Calculated properties

AM05, Reuss's bound, as under hydrostatic pressure gives K2Ca(CO3)2 (R-3m) a compression modulus of 36 GPa. Experimentally, K2Ca(CO3)2 (R-3m) has a bulk modulus of 48.8 GPa (single crystal, 298 K, single-crystal synchrotron XRD in helium to 6 GPa).

BLYP, Reuss's bound, as under hydrostatic pressure gives magnesite (CMgO3) (No. 167) a compression modulus of 96 GPa. In the lab, it shows a bulk modulus of 111 GPa (magnesite, single crystal, K0' = 4, high-pressure X-ray diffraction).

optB88-vdW, Reuss's bound, as under hydrostatic pressure predicts that InO4V-III has a compression modulus of 74 GPa. When it is measured, the bulk modulus is 69 GPa (powder, synchrotron X-ray diffraction in a diamond-anvil cell).

optB86b-vdW, Reuss's bound, as under hydrostatic pressure gives trippkeite (As2CuO4) a compression modulus of 31 GPa.

r2SCAN+D3 gives CsCl-type AgLa a compression modulus of 58 GPa. Experimentally, it has a bulk modulus of 48.9 GPa (270 K, from measured elastic constants).

PBE+D3 gives LiF (Fm-3m) a compression modulus of 75 GPa. Experimentally, it has a bulk modulus of 67.1 GPa.

HSEsol predicts that β-brass (CuZn) (Pm-3m) has a compression modulus of 128 GPa. In experiments on it, the bulk modulus is 116.2 GPa (from measured elastic constants).

PBEsol gives alpha-SeSn a compression modulus of 37 GPa. When it is measured, the bulk modulus is 31 GPa (isothermal).

revPBE+D3, Reuss's bound, as under hydrostatic pressure gives NZP-type O12P3RbTi2 a compression modulus of 107 GPa. Experiment gives O12P3RbTi2 (R-3c) a bulk modulus of 104 GPa (R-3c, single crystal, high-pressure single-crystal XRD).

optB86b-vdW predicts that zinc-blende InAs (F-43m) has a compression modulus of 52 GPa. In the lab, it shows a bulk modulus of 58 GPa.

vdW-DF-cx gives hcp Zn (P63/mmc) a compression modulus of 78 GPa. Measurements on Zn (P63/mmc) find a bulk modulus of 72 GPa (293 K).

LDA gives Fe2P (P-62m) a compression modulus of 278 GPa. Experimentally, Fe2P (P-62m) has a bulk modulus of 165 GPa (powder).

HSEsol gives CaZn2 (No. 74) a compression modulus of 48 GPa.

PBE gives half-Heusler ZrCoSb (F-43m) a compression modulus of 136 GPa. Measurements on it find a bulk modulus of 135 GPa.

vdW-DF-cx predicts that orthorhombic AlO3Sm has a compression modulus of 193 GPa. In the lab, it shows a bulk modulus of 198 GPa (perovskite, isotropic aggregate).

SCAN predicts that rock-salt SYb has a compression modulus of 73 GPa. Measurements on it find a bulk modulus of 74 GPa.